MACE-MPA-0 (machine-learned potential) run on rock-salt InN [Fm-3m], on the lattice of ScN finished: bulk modulus B = 321 GPa [experiment: InN (rock-salt, Fm-3m): bulk modulus 163 GPa (high-pressure phase, zero-pressure value, energy-dispersive XRD)]
PET-OMat-S (machine-learned potential) run on CuCoSeTe [R3m] finished: bulk modulus B = 83 GPa
PET-OMat-S+D3(BJ) (machine-learned potential) run on half-Heusler RuSbTa finished: bulk modulus B = 211 GPa
PET-OMAD-S (machine-learned potential) run on In4GaAs5 [I-4m2] finished: bulk modulus B = 54 GPa
PBEsol run on GeHfO7Y2 [Cm, no. 8] finished: bulk modulus B = 113 GPa
LDA run on As2Ga2InP [I-4m2, no. 119] finished: bulk modulus B = 72 GPa
PET-MAD-S 1.6 (machine-learned potential) run on Sc2In3AlN6 [Fmmm], Fmmm order with 67% unlike pairs finished: bulk modulus B = 204 GPa
PET-MAD-S 1.6 (machine-learned potential) run on Cs2Ag2TiTe4 [P42/mcm] finished: bulk modulus B = 20 GPa
PBEsol run on NaSbSe2 [R-3m], on the lattice of NaAsSe2 finished: bulk modulus B = 65 GPa
PET-OMat-S (machine-learned potential) run on CsCl-type RuTi finished: bulk modulus B = 206 GPa
PET-OMat-S (machine-learned potential) run on Cr2WMoN4 [Cm] finished: bulk modulus B = 311 GPa
PBEsol run on AlSb [F-43m, no. 216] finished: bulk modulus B = 54 GPa [experiment: bulk modulus 59.2 GPa (298 K, adiabatic)]
PET-MAD-S 1.6 (machine-learned potential) run on Al3Cu2Ga3 [P-4m2, no. 115] finished: bulk modulus B = 89 GPa
LDA run on fcc Al finished: bulk modulus B = 85 GPa [experiment: bulk modulus 70 GPa (typical value)]
optB88-vdW run on 2H-Se2W [P6_3/mmc, no. 194] finished: bulk modulus B = 47 GPa [experiment: bulk modulus 72 GPa]
PBE run on Al2AsN [P3m1, no. 156] finished: bulk modulus B = 97 GPa
PET-MAD-S 1.6 (machine-learned potential) run on Hf2MoCN2 [P3m1] finished: bulk modulus B = 228 GPa
MACE-MPA-0 (machine-learned potential) run on Ga2Ge3Li2O12Si [P1, no. 1] finished: bulk modulus B = 99 GPa
PBEsol run on AlGa2ScSe6 [R3, no. 146] finished: bulk modulus B = 73 GPa
MACE-MPA-0 (machine-learned potential) run on S3SeZr2 [Imm2, no. 44] finished: bulk modulus B = 29 GPa
rigid-ion Morse (force field) run on ZrGeO4 [Cmmm] finished: bulk modulus B = 275 GPa [experiment: ZrGeO4 (I41/a): bulk modulus 238 GPa (high-pressure angle-dispersive powder X-ray diffraction)]
MACE-MPA-0 (machine-learned potential) run on N2VW [P3m1, no. 156] finished: bulk modulus B = 219 GPa
r²SCAN run on columbite-type O2Sn finished: bulk modulus B = 200 GPa [experiment: bulk modulus 199 GPa (powder, X-ray diffraction in a diamond anvil cell)]
GFN1-xTB (tight binding) run on zinc-blende GeSn finished: bulk modulus B = 65 GPa
GFN1-xTB (tight binding) run on Zr2SeS [Imm2] finished: bulk modulus B = 59 GPa
SevenNet-0 (machine-learned potential) run on KO6ScZr2 [Pmm2, no. 25] finished: bulk modulus B = 105 GPa
PBEsol run on SeZn [P6_3mc, no. 186], lattice fixed to that of ZnS finished: bulk modulus B = 123 GPa [experiment: unstrained SeZn (F-43m): bulk modulus 62.4 GPa]
PBE run on AgAlSSe [R3m, no. 160] finished: bulk modulus B = 48 GPa
PET-MAD-S 1.6 (machine-learned potential) run on BiF6Li [R-3, no. 148] finished: bulk modulus B = 21 GPa
PET-OMat-S (machine-learned potential) run on InN5Sc4 [R-3m, no. 166] finished: bulk modulus B = 186 GPa
PBE run on AlAsIn2P2 [P3m1, no. 156] finished: bulk modulus B = 61 GPa
MACE-MPA-0 (machine-learned potential) run on Au3Mn2Ni3 [P-4m2, no. 115] finished: bulk modulus B = 148 GPa